Simulation summary

Calculations on LaScCuSi2 [I-4m2, no. 119] with HSE06 hybrid DFT yield a calculated band gap of 0.00 eV.
Calculations on LuInW2O8 [P-3m1, no. 164] with DD-r2SCANH (remark: doubtful: the result may owe much to the strain of another method's geometry) yield a calculated band gap of 6.56 eV.
Calculations on B2NP [I-42d] (-1.2% biaxial strain in the (001) plane) with B3PW91 yield a calculated band gap of 3.68 eV.
With r2SCAN meta-GGA, we obtain for ZnHgSeTe [P3m1, no. 156] (+3% biaxial strain in the (001) plane) a calculated band gap of 0.00 eV.
With HSE06 hybrid DFT, we obtain for Sc2InAlN4 [C2/m, no. 12] (-1.6% uniaxial strain along [100]) a calculated band gap of 2.73 eV.
Calculations on Ti3WAl4 [C2/m, no. 12] with HISS yield a calculated band gap of 0.00 eV.
With DFT-LDA, we obtain for ordered ZnSe0.5Te0.5 [R3m, no. 160] (+3% biaxial strain in the (0001) plane, other dimensions held) a calculated band gap of 0.30 eV. Experiment gives unstrained ZnSe0.5Te0.5 (alloy, F-43m) a band gap of 2.3 eV.
With DFT-LDA, we obtain for Mg2Zn3S2Te3 [R3m, no. 160] a calculated band gap of 0.69 eV.
Calculations on NaAlAsH [P6_3mc, no. 186] (-1% uniaxial strain along [11-20]) with GW (G₀W₀@r2SCAN) yield a calculated band gap of 3.14 eV.
Calculations on ScInW2O8 [P-3m1, no. 164] (at 2 GPa) with CAM-B3LYP yield a calculated band gap of 6.96 eV.
Calculations on MgCu4Sn [F-43m, no. 216] with WC yield a calculated band gap of 0.00 eV.
With r2SCAN meta-GGA, we obtain for RbCdYBrCl5 [P1, no. 1] a calculated band gap of 4.53 eV.
With evGW0@r2SCAN, we obtain for zirconium(IV) nitride [R-3m, no. 166] (+1.6% biaxial strain in the (0001) plane, other dimensions held) a calculated band gap of 1.65 eV. As measured, unstrained Zr3N4 (cubic Th3P4 type, I-43d) has a band gap of 1.6 eV (direct; spectroscopy combined with theory, soft X-ray spectroscopy).
Calculations on SrBi2O4 [C2/m, no. 12] (+1% uniaxial strain along [001]) with r2SCAN+D3(BJ) yield a calculated band gap of 3.12 eV.
Calculations on Ba2Cu [I4/mmm, no. 139] (on the lattice of Ba2Ag) with DFT (PBEsol) yield a calculated band gap of 0.00 eV.
Calculations on Y2Ir2In [Immm, no. 71] with HISS yield a calculated band gap of 0.00 eV.
With GW (G₀W₀@HSE06), we obtain for Sn2HfSiO6 [R3] (-3% biaxial strain in the (0001) plane, other dimensions held) a calculated band gap of 3.08 eV.
Calculations on MgIn2Sc3Cu6 [Immm, no. 71] with HSE12s yield a calculated band gap of 0.00 eV.
With SCAN, we obtain for VCo3S4 [P-43m] a calculated band gap of 0.00 eV.
Calculations on CaPdRuSi2 [I-4m2, no. 119] with WC yield a calculated band gap of 0.00 eV.
Calculations on KLiCdS2 [P3m1] with TPSSh yield a calculated band gap of 2.48 eV.
Calculations on Cd3Zn2STe4 [Cm, no. 8] (-3.6% biaxial strain in the (010) plane) with r2SCAN+SOC yield a calculated band gap of 1.10 eV.
With WC, we obtain for BeAg2PbTe4 [I-42m, no. 121] a calculated band gap of 0.00 eV.
Calculations on Mg3Hf2TiIr3Al3 [Imm2, no. 44] with GW (G₀W₀@PBE) yield a calculated band gap of 1.43 eV.
With LAK, we obtain for TiGeSi [P4/mmm, no. 123] a calculated band gap of 0.00 eV.
Calculations on Ag2PdPt5 [Amm2, no. 38] with HSE06 hybrid DFT yield a calculated band gap of 0.00 eV.
Calculations on gallium oxide [R3m, no. 160] (-0.5% biaxial strain in the (0001) plane) with GLLB-SC yield a calculated band gap of 4.09 eV. When unstrained Ga2O3 (β, C2/m) is measured, the band gap is 4.85 eV (approximate).
With HSE06 hybrid DFT, we obtain for Ag2VPO6 [C2/m, no. 12] (-2% biaxial strain in the (010) plane) a calculated band gap of 3.09 eV.
With OFR2, we obtain for tetranickel nitride [Pm-3m, no. 221] (-2.4% biaxial strain in the (001) plane, other dimensions held) a calculated band gap of 0.00 eV.
Calculations on Zr2Ti2SnSb [I4mm, no. 107] with HSE12s yield a calculated band gap of 0.00 eV.
With rVV10, we obtain for titanium trisulfide [Cmcm, no. 63] (+1.5% biaxial strain in the (010) plane, other dimensions held) a calculated band gap of 0.29 eV. In the lab, TiS3 (P21/m) shows an optical gap of 1.07 eV (at an unstated temperature, from the photocurrent's spectrum, on interconnected ribbons).
With DFT (PBEsol), we obtain for Nb5Mo [Cmmm, no. 65] (-3.6% uniaxial strain along [010]) a calculated band gap of 0.00 eV.